DFT results

crystal & symmetry & system & experiment & theory & result \\
\hline
SnO2 & Pbca & +0.5% biaxial strain in the (001) plane & unstrained SnO2 (P42/mnm): volume = 11.92 Å³/atom (diffraction) & HSE06 & average volume per atom 10.9 Å³/atom \\
orthorhombic Hf$_4$Nb$_4$AlIn & Cmmm & - & - & r²SCAN & average volume per atom 19.7 Å³/atom \\
monoclinic AlBN$_2$ & Pm & biaxial ε$_∥$ = +1.5%, (100) plane & - & PBEsol on HSE06 bands + spin-orbit coupling & mean mobility of electrons over crystal directions at 300 K 119.1 cm² V⁻¹ s⁻¹; electron mobility at 300 K averaged over directions in the strained plane 136.2 cm² V⁻¹ s⁻¹ \\
cubic NbVW$_2$ & Fm-3m & - & - & r²SCAN+rVV10 & theoretical energy gap 0.00 eV \\